DFT results

Calculations on Zr5Sn3Se in P63/mcm, No. 193 (-0.8% (0001) biaxial strain) with PET-OMAD-S (machine-learned potential) yield a volume of 20.7 Å³/atom.
Calculations on ScTaGe2Te2 in P4mm, No. 99 with PBEsol yield a volume of 20.2 Å³/atom.
Calculations on ordered Ge0.9Si0.1 in R3m, No. 160 (-1.5% (0001) biaxial strain) with Tersoff (force field) yield a volume of 21.8 Å³/atom.
Calculations on Pb2GaSbO6 in P4/mmm, No. 123 (+2.25% strain applied along the [110] axis) with SevenNet-l3i5 (machine-learned potential) yield a volume of 13.1 Å³/atom.
Calculations on Be3La2P4 in P-6m2, No. 187 with r2SCAN+D3(BJ) yield a volume of 22.0 Å³/atom.
With rigid-ion Morse (force field), we obtain for ordered Sn0.25Si0.75O2 in Cmmm, No. 65 (+1% (001) biaxial strain) a volume of 9.3 Å³/atom.
With PBEsol, we obtain for Sn2Si in P3m1, No. 156 a volume of 30.8 Å³/atom.
With r2SCAN+D4, we obtain for Al3NPAs in P3m1, No. 156 (+1.2% strain applied along the [0001] axis) a volume of 17.5 Å³/atom.
With PET-MAD-S 1.6 (machine-learned potential), we obtain for In4PAs3 in Pmm2 a volume of 27.7 Å³/atom.
Calculations on LiICl2 in R-3m, No. 166 (P = 3 GPa) with PBE+D4 yield a volume of 26.0 Å³/atom.
With PBEsol, we obtain for ordered Al0.75Ga0.25N in Pm-3m, No. 221 a volume of 8.6 Å³/atom.
Calculations on TaNb3N4 in P3m1 (at 3 GPa) with LDA yield a volume of 10.4 Å³/atom.
Calculations on SnSi3CGe3 in Pmm2, No. 25 (-3.6% (001) biaxial strain) with PBEsol yield a volume of 18.3 Å³/atom.
Calculations on ilmenite-type magnesium metagermanate (P = 2.5 GPa) with r2SCAN yield a volume of 9.6 Å³/atom. Measurements on MgGeO3 (R-3) at ambient pressure find a volume of 9.67 Å³/atom (diffraction).
With PBEsol, we obtain for CrVO3 in R3c, No. 161 (+1% (0001) biaxial strain) a volume of 9.4 Å³/atom.
With PBE, we obtain for ZrAgZnC2 in I-4m2 (-2.4% biaxial strain in the (001) plane) a volume of 18.6 Å³/atom.
Calculations on AlBSb2 in P3m1 with r2SCAN yield a volume of 23.7 Å³/atom.
Calculations on ZrTiGe2O8 in Immm, No. 71 with PBE yield a volume of 10.8 Å³/atom.
Calculations on LuVO3 in Pm-3m, No. 221 with PBEsol yield a volume of 10.6 Å³/atom.
Calculations on MgLa2O4 in I4/mmm, No. 139 with LAK yield a volume of 13.9 Å³/atom.
Calculations on Co2Cu in P-3m1, No. 164 (-1.5% (0001) biaxial strain) with MEAM (force field) yield a volume of 11.2 Å³/atom.
Calculations on CuNi2O3 in C2/m, No. 12 (-0.8% strain applied along the [001] axis) with SevenNet-l3i5 (machine-learned potential) yield a volume of 9.4 Å³/atom.
Calculations on CsLiTaNbO6 in R3m with MACE-MPA-0 (machine-learned potential) yield a volume of 14.2 Å³/atom.
With PBE+D3(BJ), we obtain for Nb3MoS4Se4 in Pm, No. 6 a volume of 19.6 Å³/atom.
With SevenNet-l3i5 (machine-learned potential), we obtain for SnCSi6 in P-42m (-0.5% biaxial strain in the (001) plane) a volume of 19.0 Å³/atom.
Calculations on Zr2Si3C3Sn2 in P3m1, No. 156 with PET-OMAD-S (machine-learned potential) yield a volume of 16.1 Å³/atom.
Calculations on B1 silver(I) chloride (-1.5% strain applied along the [001] axis) with GFN1-xTB (tight binding) yield a volume of 21.6 Å³/atom. In the lab, unstrained AgCl (Fm-3m) shows a volume of 21.33 Å³/atom (diffraction).
Calculations on tin(IV) chloride in P2/c, No. 13 with PBE+D3(BJ) yield a volume of 27.5 Å³/atom.
With optB86b-vdW, we obtain for elemental silver a volume of 17.1 Å³/atom. In the lab, it shows a volume of 17.05 Å³/atom (293 K, diffraction).
With PBEsol, we obtain for RuCu2Al3 in Fmm2 a volume of 13.5 Å³/atom.
Calculations on Y2Ni2SiTe in R3m with LDA yield a volume of 18.8 Å³/atom.
With PET-OMat-S (machine-learned potential), we obtain for ordered Sn0.5Si0.5O2 in Cmmm, No. 65 a volume of 10.2 Å³/atom.